Calculated properties

Task: estimate the rev-vdW-DF2 result for rhombohedral Ti₃WC₃N [#160].
Answer: computed energy band gap 0.00 eV

Measurements on SnTe (NaCl type, Fm-3m) find a band gap of 0.18 eV (at L).
Task: estimate the r²SCAN+rVV10 result for orthorhombic SnTe [#63].
Answer: computed energy band gap 0.00 eV

Task: estimate the r²SCAN result for monoclinic AgCuCdGeSe₂S₂ [#5].
Answer: computed energy band gap 0.41 eV

Q: What does HSE06 give for Sr2HfSe4 [I4/mmm] (on the lattice of Ba2HfSe4)?
A: The computed energy band gap is 1.12 eV.

Task: estimate the LDA result for ScIn2N3 [Immm].
Answer: computed energy band gap 0.77 eV

Task: estimate the PBEsol result for rhombohedral CaIrGe₂ [#166] (on the lattice of SrIrGe2).
Answer: computed energy band gap 0.00 eV

Task: estimate the TASK result for monoclinic TlMgScI₂Br₄ [#5].
Answer: computed energy band gap 3.70 eV

Task: estimate the PBE0 result for cubic SrCaAuP [#216].
Answer: computed energy band gap 1.34 eV

Task: estimate the MS-PBEl result for cubic YAu₂Al [#225] (on the lattice of ZrAu2Al).
Answer: computed energy band gap 0.00 eV

Task: estimate the HSE06 result for tetragonal AgHg₂InS₄ [#121] (+3% uniaxial strain along [001]).
Answer: computed energy band gap 0.92 eV

Q: What does HLE16 give for trigonal BaMgAg₂V₂O₈ [#147] (+1.5% uniaxial strain along [1-100])?
A: The computed energy band gap is 3.44 eV.

Measurements on CoPdO2 (R-3m) find a band gap of 0 eV (a metal, no gap).
Task: estimate the HSE06 result for delafossite CoPdO₂.
Answer: computed energy band gap 0.00 eV